How well do first-principles methods describe C10H17ON (P1)?

Volume: calculated: r2SCAN+rVV10 7.95 Å³/atom | experiment: 8.70 Å³/atom (298 K, diffraction)